First-principles data

With PET-OMat-S (machine-learned potential), we obtain for K₂TiMoO₆ (space group P4/mmm, No. 123) a shear modulus (Hill average) of 104.8 GPa, a Young's modulus (Hill average) of 254.7 GPa, an elastic constant C11 of 340.8 GPa, an elastic constant C12 of 77.01 GPa, an elastic constant C13 of 70.49 GPa and an elastic constant C33 of 244.7 GPa.
With DFT (r2SCAN), we obtain for ordered Zr₀.₅Ti₂.₅N₂O₃ (space group Cm, No. 8) (remark: doubtful: it includes the strain energy of another functional's geometry) a formation energy of -2.65 eV per atom.
With PET-OMAD-S (machine-learned potential), we obtain for C15 NaPt₂ (space group Fd3̄m, No. 227) a lowest optical phonon at the zone centre (negative if imaginary) of 73.01 cm⁻¹.
With DFT (r2SCAN), we obtain for K2CuF4 (space group C2/m) (on the lattice of K2AgF4) a net magnetic moment of 0.14 μB per atom.
Measurements on unstrained MnTiO3 (R3c) find an ordered moment of 3.9 μB (for Mn, 2 K, neutron diffraction). With mBJ, we obtain for MnTiO₃ (space group R3c, No. 161) (-1.5% biaxial strain in the (0001) plane) a largest spin moment on one atom of 4.413 μB.
With DFT (LDA), we obtain for Cu₆SbAsSe₈ (space group Amm2, No. 38) (+1.5% biaxial strain in the (001) plane) a theoretical band gap of 0.00 eV.
With DFT-PBE, we obtain for Zn₂Pd₃ (space group Fmmm, No. 69) (remark: doubtful: it relaxed to a cell whose proportions differ from the given one's by over 8%) a volume of 14.6 Å³ per atom.
With PBE+U, we obtain for Li₈FeO₅F (space group P6₃, No. 173) a formation energy of -2.20 eV per atom.
Calculations on NbSi₂C₃ (space group P3m1, No. 156) with MACE-MPA-0 (machine-learned potential) yield a shear modulus (Hill average) of 76.80 GPa, a Young's modulus (Hill average) of 199.4 GPa, an elastic constant C11 of 288.3 GPa, an elastic constant C12 of 111.7 GPa, an elastic constant C13 of 100.6 GPa and an elastic constant C33 of 281.1 GPa.
Calculations on LiCu3In2 (space group P-3m1) with PET-MAD-S 1.6 (machine-learned potential) yield a formation energy of 0.07 eV per atom.
With DFT-PBE, we obtain for ordered Mg₀.₂₅Zn₀.₇₅O (space group Cm, No. 8) (+4.5% biaxial strain in the (001) plane) a hole mass (harmonic mean over directions) of 0.569 m_e, an energy relative to the unstrained cell of 25.06 meV/atom and a mean in-plane stress, positive in tension of 7.208 GPa.
Calculations on Ge₃SSe₅ (space group P3m1, No. 156) with DFT (r2SCAN) yield a density of states within about 0.2 eV of the Fermi level of 0.148 states/eV per atom.
Calculations on Au2SnPSb (space group Amm2) with DFT-PBE (remark: doubtful: it includes the strain energy of another functional's geometry) yield a formation energy of 0.10 eV per atom.
Calculations on ordered ZnS₀.₅Se₀.₅ (space group R3m, No. 160) (-0.8% uniaxial strain along [0001]) with HSE06@PBE yield a theoretical smallest direct gap of 2.621 eV.
With DFT-PBE, we obtain for Sr4AlSbO8 (space group C2/m) a theoretical smallest direct gap of 2.797 eV.
Calculations on ordered Ba₀.₅Sr₀.₅NbO₃ (space group Fm3̄m, No. 225) (+1% biaxial strain in the (001) plane) with DFT-PBE yield a density of states within about 0.2 eV of the Fermi level of 0.243 states/eV per atom.
With DFT-PBEsol, we obtain for ordered W₀.₅Mo₀.₅ (space group Pmmm, No. 47) a lattice constant a of 3.142 Å, a lattice constant b of 4.447 Å, a lattice constant c of 8.897 Å, a density of 14.95 g/cm³, a mean distance to the nearest neighbour of 2.722 Å and a shortest distance from W to its first shell of neighbours of 2.722 Å.
Calculations on BSb (space group I4/mmm, No. 139) with DFT-PBE yield a volume of 15.8 Å³ per atom.
With revPBE, we obtain for LaYAl₂O₆ (space group R32, No. 155) a theoretical band gap of 4.48 eV.
Calculations on Cu₂CdSnO₄ (space group C2/m, No. 12) (-0.75% biaxial strain in the (001) plane) with DFT (r2SCAN) yield a lattice constant a of 11.70 Å, a lattice constant b of 3.234 Å, a lattice constant c of 5.953 Å, a density of 6.306 g/cm³, a mean distance to the nearest neighbour of 1.912 Å and a shortest distance from Sn to its first shell of neighbours of 2.040 Å.
With DFT-PBEsol, we obtain for ordered Ta₀.₅Nb₁.₅VC₃ (space group C2/m, No. 12) a shortest distance from Nb to its first shell of neighbours of 2.174 Å and a longest distance from Nb to its first shell of neighbours of 2.262 Å.
With PBE+U, we obtain for LiNiHfO₄ (space group Cmcm, No. 63) a largest spin moment on one atom of 1.570 μB.
With r²SCAN+D3(BJ)-ATM, we obtain for Mg2GaVP4 (space group I-4) (+2% biaxial strain in the (100) plane) an energy relative to the unstrained cell of 3.968 meV/atom and a mean in-plane stress, positive in tension of 1.462 GPa.
With DFT-PBEsol, we obtain for LiCuS (space group P-42m) a bulk modulus of 75 GPa.
Calculations on KTlBr₂ (space group P3̄m1, No. 164) with DFT-PBEsol yield a bulk modulus of 18 GPa.
Measurements on Si (diamond, Fd-3m) find a highest zone-centre phonon of 521 cm⁻¹ (Raman scattering). With EDIP (force field), we obtain for Si (space group Ia3̄, No. 206) (remark: without LO-TO splitting) a highest zone-center phonon frequency of 557 cm⁻¹.
With WC, we obtain for ordered Sc₀.₅In₀.₂₅Ga₀.₂₅N (space group C2, No. 5) a theoretical band gap of 1.18 eV.
With DFT-PBE, we obtain for FePtNi₂ (space group P4mm, No. 99) a density of 12.25 g/cm³, a mean distance to the nearest neighbour of 2.539 Å, a lattice constant a of 2.649 Å, a lattice constant c of 7.116 Å and a mean distance from the Fe site to its 12 nearest neighbours of 2.609 Å.
Calculations on SrFeCO₂ (space group P4/mmm, No. 123) with SevenNet-0 (machine-learned potential) yield a volume of 11.8 Å³ per atom.
With optB88-vdW, we obtain for SnWS₂Se₂ (space group P2/m, No. 10) (at 1 GPa) a density of states within about 0.2 eV of the Fermi level of 0.396 states/eV per atom.
Calculations on Si₅C₃ (space group Cm, No. 8) (+1.5% shear strain between [001] and [010]) with DFT (LDA) yield a density of states within about 0.2 eV of the Fermi level of 0.108 states/eV per atom.
Calculations on ordered Cd₀.₅Hg₀.₅S₀.₇₅Se₀.₂₅ (space group P3m1, No. 156) with DFT (r2SCAN) yield a volume of 26.6 Å³ per atom.